Calculated properties

MoTa2Se4Te2 in P3m1, #156, uniaxial [11-20] strain of -1.2% | rVV10 | average transverse strain 0.236 %
Hf3Se2 in I4/mmm, #139, uniaxial [110] strain of +1.5% | DFT-r2SCAN | DOS within ~0.2 eV of EF 0.299 states/eV per atom
beta-MoGe2 in I4/mmm, +4.5% shear strain between [001] and [100] | DFT-HSE06 | DOS within ~0.2 eV of EF 0.085 states/eV per atom | E_strained − E_unstrained 16.78 meV atom⁻¹ | shear stress τ 8.011 GPa
Cd4SSeTe2 in P-42m, #111 | DFT-HSE06 | formation energy from the elements -0.7 eV atom⁻¹
chalcopyrite copper indium sulfide, +2% (001) biaxial strain | DFT-HSE06 | theoretical minimum direct band gap 1.210 eV | E_strained − E_unstrained 3.683 meV atom⁻¹ | average in-plane normal stress (+ tensile, − compressive) 1.347 GPa [experiment: unstrained CuInS2 (chalcopyrite, I-42d): band gap 1.53 eV (single crystal, 300 K, spectroscopic ellipsometry)]
HfZn2O4 in C2/m, #12, (010)-plane biaxial strain: +1%, cell clamped out of plane | DFT-HSE06 | mean nearest-neighbor separation 1.965 Å | shortest Zn nearest-neighbour distance 1.917 Å | maximum first-shell bond length around zinc 2.070 Å
MgSnO3 in Pnma | DFT-PBEsol | theoretical minimum direct band gap 2.264 eV
Zr3BN in R32, #155, in the Zr3CN lattice | DFT-r2SCAN | DOS within ~0.2 eV of EF 0.502 states/eV per atom
Y3InSc2N6 in P-3m1, #164 | DFT-PBEsol | mh* (harmonic average over directions) 0.549 m0 | G_Hill 118.0 GPa | Young's modulus (Voigt–Reuss–Hill average) 291.5 GPa | elastic constant C11 355.9 GPa | elastic constant C12 104.2 GPa
Sr3BaSbBr5 in Imm2, #44, -1.6% (010) biaxial strain | DFT-HSE06 | theoretical minimum direct band gap 1.995 eV
Zn5S3Te2 in I-4m2, #119 | DFT-r2SCAN | formation energy from the elements -0.8 eV atom⁻¹
magnesium orthosilicate in Fd-3m, #227, +2% (110) biaxial strain | CAM-B3LYP | theoretical band gap 9.9 eV [experiment: unstrained Mg2SiO4 (forsterite, olivine, Pnma): band gap 8.8 eV (approximate)]
NaNiO2 in P21/c, +1.5% shear strain between [100] and [010] | DFT-r2SCAN (remark: without LO-TO splitting) | maximum zone-center phonon frequency (no LO-TO splitting) 585 cm^-1
Mo3V5 in Pmm2, #25 | DFT-r2SCAN | mass density 8.011 g/cm³ | mean nearest-neighbor separation 2.616 Å | a-axis length 3.043 Å | cell length b 6.083 Å | lattice constant c 6.076 Å | mean first-shell distance at the V site 2.800 Å
HfAl2 in P6/mmm | HISS | atomic volume 17 Å^3/atom
Cu2SrO2 in I41/amd, #141, uniaxial [001] strain of +2% | TM | atomic volume 14 Å^3/atom